| formula | symmetry | case | method | remark | result | experiment |
|---|---|---|---|---|---|---|
| Zn₅C₂Te | P6̄2m, hexagonal | under biaxial strain of -3% in the (0001) plane | PBE | - | frequency of the lowest Γ-point optical mode (negative values denote imaginary frequencies) 45.42 cm-1 | - |
| SnGeSeTe | Pmm2 | +1.5% biaxial strain in the (001) plane, other dimensions held | LDA | - | E(ε) − E(0) 4.681 meV atom⁻¹; average of the two in-plane principal stresses (tension taken as positive) 1.792 GPa | - |
| CoGe₂TeO₆ | Fm3̄m, cubic | - | PET-OMat-S (machine-learned potential) | without LO-TO splitting | highest-frequency Γ mode without LO–TO splitting 744 cm-1 | - |
| TiSiC2 | P63mc | - | optB88-vdW | - | harmonic average of the effective mass of holes over crystal directions 1.824 m_e | - |
| TiLa₂CaO₆ | P2₁/c, monoclinic | uniaxially strained by +0.75% along [010] | PBEsol | - | mean atomic volume 13.4 Å3/atom | - |
| In2GaAlO6 | R3 | - | MACE-MPA-0+D3(BJ) (machine-learned potential) | - | E_f -2.20 eV per atom | - |
| half-Heusler TaFeSb | F-43m | - | PBE+U | without LO-TO splitting | highest-frequency Γ mode without LO–TO splitting 263 cm-1 | - |
| CrWP₂I₂ | P6̄m2, hexagonal | - | r2SCAN+rVV10 | - | DOS near EF (about ±0.2 eV) 0.636 states/eV per atom | - |
| ordered CdS₀.₆Se₀.₄ | R3m, rhombohedral | uniaxially strained by -0.75% along [0001] | PBEsol | - | strain averaged over the two transverse directions 0.240 % | - |
| ordered Mg₀.₄Zn₀.₆O | R3m, rhombohedral | under uniaxial strain of -3% in the [0001] direction, other dimensions fixed | PBEsol+D3 | - | CBM effective mass 0.23 m_e | - |
| GaInScN₃ | P3m1, trigonal | - | PBE | - | mean atomic volume 14.2 Å3/atom | - |
| Mg₃SSeTe | P3m1, trigonal | - | PBE | - | CBM effective mass 0.21 m_e | - |
| KAgI₂ (potassium diiodoargentate) | P3̄m1, trigonal | - | SCAN | - | E_f -1.03 eV per atom | - |
| Co₁₅CrTiLa₂ | R3m, rhombohedral | - | PBE | - | largest on-site spin moment 1.810 μ_B | - |
| ZnO (zinc oxide) | F4̄3m, cubic | under biaxial strain of +2% in the (111) plane | PET-MAD-S 1.6 (machine-learned potential) | - | frequency of the lowest Γ-point optical mode (negative values denote imaginary frequencies) 372.2 cm-1 | - |
| AlCuIr | Fmmm, orthorhombic | - | WC | - | calculated electronic band gap 0.00 eV | - |
| rock-salt germanium monosulfide | - | - | PET-OMat-S (machine-learned potential) | - | bulk modulus B0 64 GPa | GeS (alpha-SnS type, Pnma): bulk modulus 40.7 GPa |
| GaScO₃ | Pnma, orthorhombic | - | PBEsol | - | E_f -2.76 eV per atom | - |
| GeGa₂Te₄ | - | ultrathin sheet | PBEsol | doubtful | work function Φ 4.89 eV | - |
| wurtzite magnesium selenide | - | applied [0001]–[112̄0] shear of +5.4% | PBEsol | - | CBM effective mass 0.19 m_e | - |
| VTaZrSi₆ | P2, monoclinic | - | PET-OMAD-S (machine-learned potential) | - | E_f -0.56 eV per atom | - |
| ordered Ge₀.₂Sn₀.₈ | R3̄m, rhombohedral | uniaxially strained by -1.2% along [010] | GFN1-xTB (tight binding) | - | E(ε) − E(0) 0.634 meV atom⁻¹; uniaxial tensile stress (negative in compression) -0.602 GPa | - |
| Pd | Fm-3m | - | r2SCAN | - | mean atomic volume 15.0 Å3/atom | volume 14.71 Å³/atom (diffraction) |
| ordered GeS₀.₅Se₀.₅ | - | ultrathin sheet, biaxially strained in plane by +1.2% | PBEsol | - | E_vac − E_VBM 4.61 eV | - |
| ordered Zr₀.₅Hf₀.₅Si | Pmmm, orthorhombic | - | revPBE | - | DOS near EF (about ±0.2 eV) 0.460 states/eV per atom; average Fermi velocity 4.169 10⁵ m/s | - |
| Al₄CuRu | P4/mmm, tetragonal | under biaxial strain of +2% in the (001) plane | PBEsol | - | DOS near EF (about ±0.2 eV) 0.352 states/eV per atom; E(ε) − E(0) 8.443 meV atom⁻¹; average of the two in-plane principal stresses (tension taken as positive) 4.052 GPa | - |
| Ga₂Tl₂Se₃Te | P3m1, trigonal | - | PBE+D3(BJ) | without LO-TO splitting | highest-frequency Γ mode without LO–TO splitting 237 cm-1 | - |
| TiZrHf₂S₈ | P2/m, monoclinic | - | PBE+D3(BJ) | - | mean atomic volume 20.7 Å3/atom | - |
| ScYSi₂O₇ | C2, monoclinic | - | HSE06 | - | calculated electronic band gap 6.74 eV | - |
| Mg₃As₂ (magnesium arsenide) | Pn3̄m, cubic | under biaxial strain of +1.6% in the (001) plane | PBE0 | - | calculated direct band gap 2.075 eV | unstrained Mg3As2 (cubic, Ia-3): band gap 2.6 eV |
| Zn₃Li | Fm3̄m, cubic | - | AM05 | - | DOS near EF (about ±0.2 eV) 0.196 states/eV per atom; average Fermi velocity 13.52 10⁵ m/s | - |
| ZnCdSSe | P3m1, trigonal | - | PBEsol | - | calculated electronic band gap 0.73 eV | Cd0.5Zn0.5S0.5Se0.5 (wurtzite, P63mc): band gap 2.43 eV (film, 300 K, optical transmission) |